DFT results

1. olivine Mg₂SiO₄: r²SCAN0 lattice constant a 10.120 angstrom, lattice parameter b 5.937 angstrom, c-axis lattice parameter 4.724 angstrom [experiment: a = 10.205, b = 5.984, c = 4.754 Å (295 K, diffraction, on the paper's own axes)]
2. sulvanite Cu₃VS₄: PBE+D3 lattice constant a 5.311 angstrom [experiment: a = 5.391 Å (diffraction)]
3. L10 NbIr: revTPSS lattice constant a 2.844 angstrom, c-axis lattice parameter 3.861 angstrom [experiment: a = 2.848, c = 3.863 Å (diffraction)]
4. Ni2TiIn in Fm-3m: r²SCAN+rVV10 lattice constant a 6.045 angstrom [experiment: a = 6.098 Å (X-ray diffraction)]
5. KBO2 in R-3c: r²SCAN0 lattice constant a 12.699 angstrom, c-axis lattice parameter 7.225 angstrom [experiment: a = 12.76, c = 7.34 Å (diffraction)]
6. cubic KNbO₃: r²SCAN+rVV10 lattice constant a 3.987 angstrom [experiment: a = 4.007 Å (cubic perovskite)]
7. ScAu₂ in No. 139: revPBE+D3 lattice constant a 3.488 angstrom, c-axis lattice parameter 8.697 angstrom [experiment: a = 3.508, c = 8.725 Å (MoSi2 type)]
8. Ba₆SbB₃S₁₂ in No. 14: PBE0 lattice constant a 12.996 angstrom, lattice parameter b 21.172 angstrom, c-axis lattice parameter 8.515 angstrom, lattice angle β 102.11 °